{"formula": "Al₄PAs₃", "sg": "R3m", "case": "+3% in-plane biaxial strain, (0001)-oriented (pseudocubic {111})", "xc": "PBE0@PBE", "calculated width of the largest electronic gap close to E_F [eV]": 2.533, "calculated energy of the lowest unoccupied state relative to the highest occupied state [eV]": 2.533}
{"formula": "NiCu", "sg": "P4/nmm", "case": "neutral Ni vacancy, 32-atom cell", "xc": "DFT (PBEsol)", "average outward displacement of the defect's nearest neighbors [Å]": -0.027, "largest displacement of a host atom [Å]": 0.046}
{"formula": "Ag₂CuSn(100) surface", "sg": "Pmn2₁", "case": "d_slab = 6.9 Å", "xc": "vdW-DF", "work function [eV]": 4.32}
{"formula": "LaSi₂NbO₈", "sg": "I-4m2", "xc": "r2SCAN meta-GGA", "stiffness matrix element C44 [GPa]": 56.07, "Poisson's ratio (Hill)": 0.336, "longitudinal wave speed c_L in a polycrystal [km/s]": 7.610, "polycrystalline transverse sound velocity [km/s]": 3.782, "θ_D from the mean sound velocity [K]": 554.2}
{"formula": "BaTe", "case": "thin film exposing the (110) face, ~10 Å thick, outermost Ba replaced by Sr", "xc": "DFT (PBEsol)", "E_vac − E_CBM [eV]": 2.80}
{"formula": "layered hexagonal AlN", "case": "erbium incorporated on the aluminum sublattice (ErAl), sublattice concentration 1/16", "xc": "DFT (PBE)", "total spin moment m_s of the cell [Bohr magnetons]": 3, "largest local spin magnetic moment μ_spin [Bohr magnetons]": 2.849}
{"formula": "Al₃BAs₄", "sg": "P3m1", "xc": "DFT (PBE)", "average volume per atom [Å³/atom]": 21.2}
{"formula": "PtPdSi(10-10) surface", "sg": "P-62m", "case": "d_slab = 22.4 Å", "xc": "r2SCAN meta-GGA", "remark": "doubtful: it includes the strain energy of another functional's geometry", "surface energy [J m⁻²]": 1.71}
{"formula": "Al₆AsP₂Sb₃(010) surface", "sg": "Cm", "case": "d_slab = 18.6 Å", "xc": "r2SCAN meta-GGA", "E_vac − E_CBM [eV]": 4.31}
{"formula": "zinc-blende ZnS(110) surface", "sg": "F-43m", "case": "d_slab = 9.6 Å", "xc": "RPBE", "E_vac − E_CBM [eV]": 3.55, "experiment": "electron affinity = 3.8 eV ((110) face, photoemission ionisation energy minus band gap)"}
{"formula": "TiO₂", "sg": "Pnma", "xc": "DFT (PBEsol)", "lattice parameter a [Å]": 5.910, "unit-cell edge length b [Å]": 3.718, "cell length c [Å]": 9.008, "calculated density [g/cc]": 2.679, "nearest-neighbor distance averaged over all atoms [Å]": 1.822, "separation of the closest pair of atoms [Å]": 1.767, "experiment": "TiO2 (phase not stated): density = 4.23 g/cm³ (fully dense)"}
{"formula": "Ta₂O₅(010) surface", "sg": "Cmmm", "case": "d_slab = 13.1 Å", "xc": "HSE06@PBE", "ionisation energy [eV]": 6.82}
{"formula": "beta-MgCl₂", "sg": "P-3m1", "case": "isolated sheet, thickness 1 layer", "xc": "rev-vdW-DF2", "nearest-neighbor distance averaged over all atoms [Å]": 2.507, "height difference Δz between the highest and lowest atoms [Å]": 2.754, "lattice parameter a [Å]": 3.629}
{"formula": "In₂PSb(11-20) surface", "sg": "R3m", "case": "d_slab = 6.5 Å", "xc": "DFT (PBEsol)", "nearest-neighbor distance averaged over all atoms [Å]": 2.609, "vertical distance between the film's topmost and bottommost nuclei [Å]": 5.206, "separation of the closest pair of atoms [Å]": 2.514}
{"formula": "Ga3Al2As2Sb3", "sg": "R3m", "xc": "PET-MAD-S 1.6 (machine-learned potential)", "G_VRH [GPa]": 34.54, "Hill-averaged Young's modulus [GPa]": 86.34, "stiffness matrix element C11 [GPa]": 108.8, "stiffness matrix element C12 [GPa]": 35.55, "stiffness matrix element C13 [GPa]": 27.44, "stiffness matrix element C33 [GPa]": 119.5}
{"formula": "TaWMoN₃", "sg": "R3", "case": "lead incorporated on the tungsten sublattice (PbW), biaxial ε_∥ = +0.75% on (0001), doping level 1/4", "xc": "r2SCAN meta-GGA", "average DOS within approximately ±0.4 eV of the Fermi level [states/eV per atom]": 0.411}